Calculated properties

silver mercury oxide AgHgO [P4/mmm, no. 123], pressure: 2.5 GPa
functional: DFT-PBEsol
lattice parameter along the a axis: 3.456 angstrom
length of lattice vector c: 4.243 angstrom
D_calc: 10.63 g cm⁻³
mean nearest-neighbor separation: 2.229 angstrom
average distance from the Hg site to its 4 nearest neighbors: 2.444 angstrom

LuScTaNbO8 [P2], +1.5% biaxial strain in the (010) plane
functional: DFT-PBEsol
lattice parameter along the a axis: 4.985 angstrom
cell length b: 5.592 angstrom
length of lattice vector c: 5.224 angstrom
D_calc: 7.097 g cm⁻³
mean nearest-neighbor separation: 1.968 angstrom
shortest Lu–X distance (X in the first shell): 2.159 angstrom

intermetallic HfZr₂Cr [Pmmm, no. 47], biaxial ε_∥ = -2%, (010) plane
functional: DFT-PBEsol
lattice parameter along the a axis: 3.232 angstrom
cell length b: 4.883 angstrom
length of lattice vector c: 4.780 angstrom
D_calc: 9.090 g cm⁻³
mean nearest-neighbor separation: 2.885 angstrom
shortest Cr–X distance (X in the first shell): 2.885 angstrom

GeSi [I4̄m2, no. 119], +3% [110] uniaxial strain
functional: DFT-PBEsol
lattice parameter along the a axis: 3.969 angstrom
length of lattice vector c: 16.46 angstrom
D_calc: 3.872 g cm⁻³
mean nearest-neighbor separation: 2.402 angstrom
shortest Si–X distance (X in the first shell): 2.382 angstrom
largest Si–ligand distance in the first coordination shell: 2.411 angstrom

intermetallic Co₄Ni₃Cu [Pmmm, no. 47], +3% [010] uniaxial strain
functional: DFT (LDA)
lattice parameter along the a axis: 3.367 angstrom
cell length b: 3.618 angstrom
length of lattice vector c: 6.739 angstrom
D_calc: 9.616 g cm⁻³
mean nearest-neighbor separation: 2.374 angstrom
shortest Co–X distance (X in the first shell): 2.372 angstrom

AsLi₂NPb [P4/mmm, no. 123]
functional: DFT-PBE
lattice parameter along the a axis: 4.166 angstrom
length of lattice vector c: 4.733 angstrom
D_calc: 6.267 g cm⁻³
mean nearest-neighbor separation: 2.312 angstrom

lutetium yttrium nickel silicide LuYNi₄Si₄ [C2/m, no. 12], biaxial ε_∥ = -1.5%, (001) plane
functional: DFT-PBEsol
lattice parameter along the a axis: 10.03 angstrom
cell length b: 3.847 angstrom
length of lattice vector c: 7.870 angstrom
D_calc: 7.212 g cm⁻³
mean nearest-neighbor separation: 2.395 angstrom
shortest Si–X distance (X in the first shell): 2.244 angstrom

aluminum gallium arsenide Al₃GaAs₄ [P4̄3m, no. 215], biaxial ε_∥ = +3%, (111) plane
functional: DFT-PBE
lattice parameter along the a axis: 5.833 angstrom
D_calc: 3.772 g cm⁻³
mean nearest-neighbor separation: 2.490 angstrom
shortest Ga–X distance (X in the first shell): 2.503 angstrom
largest Ga–ligand distance in the first coordination shell: 2.552 angstrom
out-of-plane strain normal to (111): -1.371 %

titanium niobium aluminum carbide TiNbAlC [P3̄m1, no. 164], biaxial ε_∥ = -0.75%, (0001) plane
functional: DFT-PBEsol
lattice parameter along the a axis: 3.040 angstrom
length of lattice vector c: 13.83 angstrom
D_calc: 5.391 g cm⁻³
mean nearest-neighbor separation: 2.308 angstrom
shortest Ti–X distance (X in the first shell): 2.093 angstrom
largest Ti–ligand distance in the first coordination shell: 2.093 angstrom

potassium nickel arsenide K₂NiAs₂ [Cmcm, no. 63]
functional: DFT-PBE
lattice parameter along the a axis: 6.668 angstrom
cell length b: 14.13 angstrom
length of lattice vector c: 5.808 angstrom
D_calc: 3.481 g cm⁻³
mean nearest-neighbor separation: 2.757 angstrom
experiment: a = 6.606, b = 13.867, c = 5.745 Å (diffraction, on the paper's own axes)

Ge₁₅Si [P3m1, no. 156], biaxial ε_∥ = +2%, (0001) plane
functional: DFT-PBEsol
lattice parameter along the a axis: 4.084 angstrom
length of lattice vector c: 26.02 angstrom
D_calc: 4.939 g cm⁻³
mean nearest-neighbor separation: 2.466 angstrom
shortest Si–X distance (X in the first shell): 2.433 angstrom
largest Si–ligand distance in the first coordination shell: 2.472 angstrom

lacunar spinel GaS₈V₄ [F4̄3m, no. 216]
functional: DFT-PBEsol
lattice parameter along the a axis: 9.583 angstrom
D_calc: 3.999 g cm⁻³
mean nearest-neighbor separation: 2.289 angstrom
shortest V–X distance (X in the first shell): 2.290 angstrom
largest V–ligand distance in the first coordination shell: 2.495 angstrom
experiment: a = 9.661 Å (300 K, X-ray powder diffraction)

Zn3Al2Ge3N8 [Pm], -0.8% uniaxial strain along [100]
functional: DFT-PBEsol
lattice parameter along the a axis: 5.525 angstrom
cell length b: 3.177 angstrom
length of lattice vector c: 10.43 angstrom
D_calc: 5.260 g cm⁻³
mean nearest-neighbor separation: 1.852 angstrom
shortest Ge–X distance (X in the first shell): 1.766 angstrom

KNaCo4Se4 [C2/m], +0.75% biaxial strain in the (001) plane
functional: DFT-PBE
lattice parameter along the a axis: 13.53 angstrom
cell length b: 3.893 angstrom
length of lattice vector c: 7.691 angstrom
D_calc: 5.248 g cm⁻³
mean nearest-neighbor separation: 2.538 angstrom
shortest Co–X distance (X in the first shell): 2.336 angstrom

sodium cobalt vanadium fluoride Na₂CoVF₇ [C2/m, no. 12]
functional: PBE+U
lattice parameter along the a axis: 13.00 angstrom
cell length b: 7.367 angstrom
length of lattice vector c: 7.593 angstrom
β (conventional cell): 125.7 deg

manganese tin chloride MnSnCl₆ [R3, no. 146], biaxial ε_∥ = +3%, (0001) plane
functional: rev-vdW-DF2
lattice parameter along the a axis: 6.512 angstrom
length of lattice vector c: 17.30 angstrom
D_calc: 3.030 g cm⁻³
mean nearest-neighbor separation: 2.493 angstrom
shortest Cl–X distance (X in the first shell): 2.485 angstrom
largest Cl–ligand distance in the first coordination shell: 2.549 angstrom

GeNb₂Si₃Ta₂ [Pm, no. 6], biaxial ε_∥ = +0.75%, (001) plane
functional: DFT-PBEsol
lattice parameter along the a axis: 4.956 angstrom
cell length b: 3.253 angstrom
length of lattice vector c: 7.936 angstrom
D_calc: 9.146 g cm⁻³
mean nearest-neighbor separation: 2.643 angstrom
shortest Ta–X distance (X in the first shell): 2.629 angstrom

Co₇Ge₃Si₃Ti₄ [R3m, no. 160], pressure: 4 GPa
functional: DFT-r2SCAN
lattice parameter along the a axis: 10.55 angstrom
length of lattice vector c: 6.476 angstrom
D_calc: 7.229 g cm⁻³
mean nearest-neighbor separation: 2.367 angstrom
shortest Co–X distance (X in the first shell): 2.270 angstrom
largest Co–ligand distance in the first coordination shell: 2.678 angstrom

GeSi₃Sn [R3m, no. 160]
functional: DFT-PBEsol
lattice parameter along the a axis: 4.028 angstrom
length of lattice vector c: 49.48 angstrom
D_calc: 3.949 g cm⁻³
mean nearest-neighbor separation: 2.412 angstrom

intermetallic V₆GaSn [Pm3̄, no. 200], spin-unpolarized
functional: DFT-PBEsol
lattice parameter along the a axis: 4.814 angstrom
D_calc: 7.354 g cm⁻³
mean nearest-neighbor separation: 2.382 angstrom

intermetallic Ag₃Cu₃Sn₂ [Pm, no. 6]
functional: DFT-r2SCAN
lattice parameter along the a axis: 4.864 angstrom
cell length b: 4.540 angstrom
length of lattice vector c: 5.988 angstrom
D_calc: 9.440 g cm⁻³
mean nearest-neighbor separation: 2.736 angstrom
β (conventional cell): 90.16 deg

tungsten titanium oxide WTiO₄ [Cmmm, no. 65], +3% [001] uniaxial strain
functional: DFT-PBEsol
lattice parameter along the a axis: 6.573 angstrom
cell length b: 6.787 angstrom
length of lattice vector c: 2.924 angstrom
D_calc: 7.528 g cm⁻³
mean nearest-neighbor separation: 1.972 angstrom
shortest W–X distance (X in the first shell): 1.952 angstrom

zirconium titanium oxide Zr₂TiO₆ [P3̄m1, no. 164], pressure: 12 GPa
functional: DFT-PBE
lattice parameter along the a axis: 3.525 angstrom
length of lattice vector c: 8.469 angstrom
D_calc: 5.945 g cm⁻³
mean nearest-neighbor separation: 2.100 angstrom
shortest Zr–X distance (X in the first shell): 2.150 angstrom
largest Zr–ligand distance in the first coordination shell: 2.228 angstrom

calcium gold nitride Ca₂AuN [Fm3̄m, no. 225], pressure: 5 GPa
functional: DFT-r2SCAN
lattice parameter along the a axis: 6.578 angstrom
D_calc: 6.793 g cm⁻³
mean nearest-neighbor separation: 2.849 angstrom
shortest Ca–X distance (X in the first shell): 2.849 angstrom
largest Ca–ligand distance in the first coordination shell: 2.849 angstrom
dilatation ΔV/V: -6.006 %